Ti-Mn-Ga compound TiMn2Ga3 (space group Cmmm, no. 65), (100) surface plane, 3.8 Å thick film by r2SCAN meta-GGA (remark: doubtful) => net spin moment 1.06 μ_B/atom
Ni-Cu-Al compound NiCu3Al2 (space group P3m1, no. 156), Zn incorporated on the Al sublattice (site 1 of 4), 8.33% Zn doping by DFT (PBEsol) => near-E_F spin polarization -5.47 %, highest spin magnetic moment among all atomic sites 0.176 μB
Ru-Cu-Al compound Ru2CuAl6 (space group C2/m, no. 12), (100) surface plane, 16.7 Å thick film by DFT (PBEsol) => surface energy per unit area 1.73 J/m²
SnHfS3Te (space group Cm, no. 8), neutral vacancy on the Hf sublattice (4-fold site), supercell of 24 atoms by HSE06+D3(BJ) => average DOS within approximately ±0.4 eV of the Fermi level 0.025 states/eV per atom
lanthanum nickel oxide La2Ni2O5 (space group C2/c, no. 15) by HSE06 hybrid DFT => net spin moment 0.22 μ_B/atom
Nb-Ir-In compound Nb2Ir2In (space group P4/mbm, no. 127) by PBEsol+DMFT => long-time d-shell moment in the paramagnet (maximum over sites) 0.106 μB, max. instantaneous d moment 1.721 μB, quasiparticle mass renormalisation 1.071
PtS2Cl2 (space group C2/m), sheet, 2 layers by evGW0@r2SCAN => theoretical band gap 2.12 eV
magnesium platinum arsenide MgPtAs (space group F-43m, no. 216) by r2SCAN+SOC => average DOS within approximately ±0.2 eV of the Fermi level 0.409 states/eV per atom, average Fermi velocity 6.951 10⁵ m/s
Mg6CoSn2 (space group P-62m), Au substituting for Mg (13-fold site), 1 in 18 by r2SCAN meta-GGA => energy of substitution -0.18 eV
La-In-Ga compound La3In2Ga (space group P-3m1, no. 164) by PET-OMAD-S (machine-learned potential) (remark: without LO-TO splitting) => highest Γ-point phonon frequency 130 cm^-1
Sr2B2S5 (space group P1, no. 1), Sb incorporated on the S sublattice (site 5 of 5), 1/20 substitution by HSE06 hybrid DFT => theoretical widest gap in the density of states around E_F 1.611 eV, theoretical E_gap (HOMO-LUMO) 1.611 eV, net magnetic moment of the simulation cell (spin only) 1 μB, highest spin magnetic moment among all atomic sites 0.195 μB
strontium arsenide Sr2As (space group I4/mmm, no. 139) by r2SCAN meta-GGA => lattice parameter a 4.819 Å, lattice parameter c 16.90 Å, crystallographic density D_x 4.232 g cm⁻³, average nearest-neighbor distance 3.189 Å, minimum distance between any two atoms 3.133 Å
W2MoVTe8 (space group P3m1), Sb substituting for Te (site 3 of 8), 1 in 24 by SevenNet-l3i5 (machine-learned potential) (remark: doubtful: it includes the strain energy of another functional's geometry) => energy of substitution 0.82 eV
W-Mo compound WMo6 (space group I4/mmm, no. 139) by r2SCAN meta-GGA => average DOS within approximately ±0.2 eV of the Fermi level 0.547 states/eV per atom
ordered Ta0.2Nb0.8Ru (space group P4/m, no. 83) by r2SCAN meta-GGA => enthalpy of formation -0.29 eV per atom
Eu-Pd compound EuPd3, (111) slab, ≈7 Å thick, Eu → La substitution at the outermost Eu sites by DFT (PBEsol) => average nearest-neighbor distance 2.848 Å, vertical distance between the top and bottom atoms 5.130 Å, shortest interatomic distance between a substituted site and the remainder of the film 2.910 Å
manganese titanium fluoride MnTiF6 (space group Fm-3m, no. 225), (001) surface plane, 15.8 Å thick film by HISS (remark: doubtful: it includes the strain energy of another functional's geometry) => surface energy per unit area 0.28 J/m²
iridium germanide IrGe2 (space group Fm-3m, no. 225), Sb incorporated on the Ge sublattice, 1/16 substitution by PET-MAD-S 1.6 (machine-learned potential) => energy of substitution 0.31 eV
ordered Cd0.75Zn0.25Se (space group Pm, no. 6), neutral vacancy on the Cd sublattice (site 3 of 3), supercell of 32 atoms by DFT (PBEsol) => theoretical widest gap in the density of states around E_F 0.755 eV, theoretical E_gap (HOMO-LUMO) 0.000 eV
vanadium nitride VN (space group I41md, no. 109), Ni incorporated on the vanadium sublattice, 1/18 substitution by DFT-LDA (remark: doubtful: the moment doesn't fit the electron count, so bands are partly filled on this k-mesh) => net magnetic moment of the simulation cell (spin only) 0.586 μB, highest spin magnetic moment among all atomic sites 0.086 μB
SrLaNiO4 (space group I4mm), (100) surface, 9.5 Å film by AM05 (remark: doubtful) => near-E_F spin polarization -26.89 %
Ti-Al compound TiAl3 (space group I4/mmm, no. 139), La incorporated on the Ti sublattice (site 2 of 2), 25% La doping by r2SCAN meta-GGA => average DOS within approximately ±0.4 eV of the Fermi level 0.406 states/eV per atom
post-perovskite MgGeO3 (space group Cmcm, no. 63), Ir incorporated on the Mg sublattice, 1/6 substitution by DFT-LDA => theoretical widest gap in the density of states around E_F 1.460 eV, theoretical E_gap (HOMO-LUMO) 0.000 eV [measured: undoped MgGeO3 (Pbca): optical gap = 5.68 eV (polycrystal, 295 K, diffuse reflectance)]
sodalite-type Al6Ca4O13 by DFT (PBEsol) => theoretical widest gap in the density of states around E_F 3.947 eV, theoretical E_gap (HOMO-LUMO) 3.947 eV